{"compound": "MoSe₂", "system": "nanosheet, uniaxial strain of +0.5% parallel to the shortest primitive vector", "method": "PET-MAD-S 1.6 (machine-learned potential)", "remark": "without LO-TO splitting", "highest optical phonon frequency at Γ [1/cm]": 350}
{"compound": "TiSiO4", "space_group": "Cmmm", "system": "+1.5% biaxial strain in the (001) plane, other dimensions held", "method": "PBEsol", "remark": "without LO-TO splitting", "highest optical phonon frequency at Γ [1/cm]": 813}
{"compound": "alpha-cristobalite SiO₂", "system": "+1% [001] uniaxial strain", "method": "Tersoff (force field)", "remark": "without LO-TO splitting", "highest optical phonon frequency at Γ [1/cm]": 1232, "observed": "unstrained SiO2 (P41212): highest zone-centre phonon 1196 cm⁻¹ (powder, infrared spectroscopy)"}
{"compound": "MgSnS₂", "space_group": "P4mm, no. 99", "method": "LDA", "remark": "without LO-TO splitting", "highest optical phonon frequency at Γ [1/cm]": 381}